DFT results

| compound | space group | case | method | result | measured |
|---|---|---|---|---|---|
| PdAu | I41/amd | (213) surface | r2SCAN | work function Φ 5.26 eV | - |
| Fe11Ni9Si12 | #38 | - | r2SCAN | maximum local moment m_max 2.39 μB; Js 0.00 T; spin polarization ratio at the Fermi energy (absolute value) 0.00 %; magnetic energy difference ΔE = E_other − EFM (lowest-energy other order) -24 meV per magnetic atom | - |
| SrZr2N2S2 | R-3m | - | r2SCAN | shear modulus G 61 GPa; Young modulus 157 GPa | - |
| BaHfSnTe5 | #1 | - | r2SCAN | D_calc 6.17 g/cc; formation energy with respect to competing phases 67 meV per atom; E_coh 3.80 eV per atom; density of states at the Fermi energy 0.14 per eV per atom | - |
| Si3As2 | #194 | - | r2SCAN | volume per atom 37.1 Å³/atom | - |
| TiCoB4 | #65 | - | r2SCAN | total magnetic moment per atom 0.00 μ_B/atom | - |
| Mn5N | #187 | - | PBEsol | total magnetic moment per atom 0.00 μ_B/atom | Mn4N0.8 (alloy, Pm-3m): saturation moment per atom 0.09375 μB (77 K, Faraday balance) |
| PtS | I4/mmm | - | HSE06 | E_f -0.48 eV per atom | PtS (cooperite (B17), P42/mmc): formation enthalpy -83.1 kJ/mol (298 K) |
| Ba2LaRuNb4O15 | #127 | - | r2SCAN | calculated bandgap energy 0.00 eV | - |
| BiSeO2 | #129 | - | r2SCAN+rVV10 | total magnetic moment per atom 0.00 μ_B/atom | - |
| CuFeVO5 | #15 | - | r2SCAN | total magnetic moment per atom 0.00 μ_B/atom | - |
| Fe2AlSn | #164 | - | r2SCAN | volume per atom 16.1 Å³/atom | - |
| CuCrTiO4 | #12 | - | r2SCAN+U | E_f -2.37 eV per atom | - |
| YIn4N5 | #156 | - | r2SCAN | maximum local moment m_max 0.18 μB; Js 0.00 T; spin polarization ratio at the Fermi energy (absolute value) 68 %; magnetic energy difference ΔE = E_other − EFM (lowest-energy other order) 16 meV per magnetic atom | - |
| TiB4 | #194 | - | r2SCAN | E_f -0.34 eV per atom | - |
| InGaS3 | #36 | - | HSE06 | calculated bandgap energy 2.76 eV | InGaS3 (P61): band gap 2.73 eV (imaging spectroscopic ellipsometry) |
| PaUOs4 | #216 | - | r2SCAN | maximum local moment m_max 1.90 μB; Js 0.27 T; spin polarization ratio at the Fermi energy (absolute value) 26 %; magnetic energy difference ΔE = E_other − EFM (lowest-energy other order) 36 meV per magnetic atom | - |
| ZrFe2Cu | #160 | - | r2SCAN | E_f -0.14 eV per atom | - |
| BaWS4 | I41/a | - | DD-r2SCANH with spin-orbit coupling | calculated bandgap energy 2.77 eV | - |
| SrLa2GeO6 | Pna21 | no spin | r2SCAN+U | volume per atom 13.5 Å³/atom | - |
| Be3Zn3P4 | #6 | - | r2SCAN, harmonic | lowest zone-centre optical mode frequency calculated with r2SCAN (negative if imaginary) 53 cm-1; highest zone-centre mode frequency from r²SCAN, neglecting LO–TO splitting 572 cm-1; r2SCAN minimum phonon frequency ω_min over cell-doubling modes (< 0 if imaginary) 38 cm-1; r2SCAN imaginary soft-mode frequency (most negative value, 0 if none) 0 cm-1; max. phonon freq. (r2SCAN) 591 cm-1; phonon DOS centroid (r2SCAN) 270 cm-1 | - |
| Pa3Cr2Si3 | Cmcm | - | r2SCAN | calculated bandgap energy 0.00 eV | - |
| AgAsSe3 | P21/c | no spin | r2SCAN+rVV10 | E_f -0.04 eV per atom | - |
| MnGaB | #139 | - | r2SCAN | calculated bandgap energy 0.00 eV | - |